Calculated properties

PbZrO3 in Amm2 by HSEsol -> calculated direct band gap 3.898 eV
zinc-blende ZnSe in F-43m, +2% biaxial strain in the (111) plane, other dimensions held by DFT (PBE) -> calculated direct band gap 0.932 eV; vs experiment: unstrained ZnSe (sphalerite, F-43m): band gap = 2.58 eV (at Γ)
SnHfSiO6 in P2, +2% biaxial strain in the (001) plane, other dimensions held by GLLB-SC -> calculated direct band gap 6.306 eV
RbZn4As3 in P4/mmm, +1.6% uniaxial strain along [110] by hybrid DFT (HSE06) -> calculated direct band gap 0.631 eV; vs experiment: unstrained RbZn4As3 (P4/mmm): band gap = 0.58 eV (polycrystal, Arrhenius fit of intrinsic resistivity above 595 K)
Pb2MgS2Se in P3m1 by DFT (PBE) -> calculated direct band gap 0.674 eV
ordered Mg0.5Zn0.5O in Cm, +2% uniaxial strain along [100] by DFT (PBE) -> calculated direct band gap 1.866 eV; vs experiment: Mg0.5Zn0.5O (alloy, P63mc): band gap = 4.5 eV (film)
ZnCdIn4Se8 in C2 by HSE06@PBE -> calculated direct band gap 1.745 eV
ordered Hf0.25Zr0.75O2 in Amm2, +1.5% uniaxial strain along [100], other dimensions held by HSE06@PBE -> calculated direct band gap 6.170 eV
aluminum orthoborate in R-3c, on the lattice of GaBO3 by DFT (PBEsol) -> calculated direct band gap 5.214 eV
GeSc4Te7 in P-3m1 by DFT (PBE) -> calculated direct band gap 0.998 eV
Ge2Bi2Te5 in Cm, -3% uniaxial strain along [010], other dimensions held by HSE06@PBE -> calculated direct band gap 0.792 eV
alpha-silicon nitride, +2.4% biaxial strain in the (0001) plane by PBE0@PBE -> calculated direct band gap 6.431 eV; vs experiment: unstrained Si3N4 (P31c): optical gap = 5.6 eV (powder, diffuse reflectance edge)
SbGaN2 in P3m1 by hybrid DFT (HSE06) -> calculated direct band gap 1.173 eV
Ga2Al2P3As in Amm2 by GW (G₀W₀@PBE) -> calculated direct band gap 2.099 eV
10H-SiC in P3m1 by HSE06@PBE -> calculated direct band gap 4.181 eV; vs experiment: SiC (3C, F-43m): smallest direct gap = 6.0 eV (298 K)
tetragonal LaOBiS2 by DFT (LDA) -> calculated direct band gap 0.798 eV; vs experiment: band gap = 1.0 eV (tetragonal layered, CeOBiS2 type, powder, diffuse reflectance)
BaZrO3 in P4mm, on the lattice of BaTiO3 by revPBE -> calculated direct band gap 3.433 eV; vs experiment: unstrained BaZrO3 (cubic perovskite, Pm-3m): smallest direct gap = 5.3 eV (Gamma-Gamma)
MgCd3Zn2S6 in P3m1, +1.5% uniaxial strain along [1-100], other dimensions held by PBE+D3(BJ) -> calculated direct band gap 1.484 eV
MgZn2O3 in Cmc21, +3% biaxial strain in the (001) plane by DFT (LDA) -> calculated direct band gap 1.609 eV; vs experiment: MgZn2O3 (alloy, P63mc): band gap = 3.99 eV (film, optical transmission)
ordered Ge0.5Si2.5N4 in Pm, +1.5% biaxial strain in the (001) plane by HSE06@PBE -> calculated direct band gap 5.437 eV
LaPbAlHfO6 in F-43m by LAK -> calculated direct band gap 4.057 eV
titanium orthosilicate in Cmmm, -0.75% biaxial strain in the (010) plane by DFT (PBEsol) -> calculated direct band gap 1.043 eV
ordered AlAs0.75Sb0.25 in Pmm2, -1.6% biaxial strain in the (100) plane by PBEsol0 -> calculated direct band gap 2.320 eV
wurtzite BeTe in P63mc by GW (G₀W₀@PBEsol) -> calculated direct band gap 3.679 eV; vs experiment: BeTe (zinc blende, F-43m): smallest direct gap = 4.1 eV (300 K, optical reflection)